DFT results

Within DFT-r2SCAN, Na2Li2CaP2 (space group R-3m) (-1.6% uniaxial strain along [1-100]) is found to have a static dielectric constant of 13.8.
tetragonal CrFe2Pd2 (space group I4/mmm) was studied in PET-OMat-S (machine-learned potential), where its formation energy per atom equals 0.04 eV atom⁻¹.
Within DFT-HSE06, PtPdCoNi (space group Imma) is found to have a mean atomic volume of 13.9 Å^3/atom.
trigonal Mg2LaAs2 (space group P-3m1) was studied in BLYP (remark: without LO-TO splitting), where its highest optical phonon frequency at Γ equals 249 cm⁻¹.
Au3AgZn4 (space group R-3m) (at 5 GPa) was studied in DFT-r2SCAN, where its mean atomic volume equals 15.0 Å^3/atom.
Within DFT-PBEsol, MoCo3 (space group Pmmn) (remark: without LO-TO splitting) is found to have a highest optical phonon frequency at Γ of 297 cm⁻¹.
Within DFT (LDA), tetragonal AgCu2Al (space group P4/mmm) (remark: doubtful: it relaxed to a cell whose proportions differ from the given one's by over 8%; without LO-TO splitting) is found to have a highest optical phonon frequency at Γ of 281 cm⁻¹.
tetragonal KCoO2 (space group P4/nmm) (+2% biaxial strain parallel to (001)) was studied in PET-OMat-S (machine-learned potential) (remark: not the ground state), where its mean atomic volume equals 15.2 Å^3/atom. Experiment gives unstrained KCoO2 (P4/nmm) a volume of 14.36 Å³/atom (diffraction).
Within RPA@r2SCAN, orthorhombic ScHf2N3 (space group Immm) is found to have a formation energy per atom of -1.92 eV atom⁻¹.
orthorhombic SrInAgSe3 (space group Cmcm) (keeping the SrYAgSe3 lattice) was studied in DFT-r2SCAN, where its mean nearest-neighbour distance equals 2.745 Å and its average of the 6 shortest interatomic distances from the In site equals 2.872 Å.
Within MACE-MPA-0 (machine-learned potential), orthorhombic Al4TiGeO10 (space group Amm2) (keeping the Al4HfTiO10 lattice) is found to have a lowest q = 0 optical phonon frequency ν_opt (minus sign if imaginary) of 98.67 cm⁻¹.
orthorhombic Y2Mn4Sn3Si (space group Amm2) was studied in DFT-r2SCAN (remark: not the ground state), where its formation energy per atom equals -0.40 eV atom⁻¹.